First-principles data

Task: estimate the DFT (r2SCAN) result for intermetallic AgIn2Sn in P4/mmm, No. 123.
Answer: volume 24 Å3/atom

Task: estimate the DFT (r2SCAN) result for intermetallic LaMgAu2Zn2 in P-3m1, No. 164.
Answer: volume 20 Å3/atom

Q: What does DFT (r2SCAN) give for Na3BP2O8 in C2/c, No. 15?
A: The volume is 12 Å3/atom.
When it is measured, the volume is 11.78 Å³/atom (diffraction).

Q: What does DFT (r2SCAN) give for the cesium potassium protactinium fluoride Cs2KPaF8 in I-4m2, No. 119?
A: The volume is 21 Å3/atom.

Task: estimate the DFT (r2SCAN) result for Sr2CaIrO6 in I4/m.
Answer: volume 14 Å3/atom

Task: estimate the DFT (r2SCAN) result for Rb3PaGe2O8 in P-3m1, No. 164.
Answer: volume 18 Å3/atom

Task: estimate the r2SCAN+rVV10 result for the mercury zinc iodide HgZnI2 in Cmme, No. 67.
Answer: volume 37 Å3/atom

Task: estimate the DFT (r2SCAN) result for Mo3Re2C in P4132.
Answer: volume 14 Å3/atom

Task: estimate the r2SCAN+U result for chromium tantalate in P2_1/c, No. 14.
Answer: volume 11 Å3/atom

Q: What does DFT (r2SCAN) give for intermetallic RaMgPb in P4/nmm, No. 129?
A: The volume is 36 Å3/atom.

Task: estimate the DFT (r2SCAN) result for lithium dititanate in C2/m, No. 12.
Answer: volume 13 Å3/atom

Task: estimate the DFT (r2SCAN) result for intermetallic LaAgAu2Al2 in P-3m1, No. 164.
Answer: volume 21 Å3/atom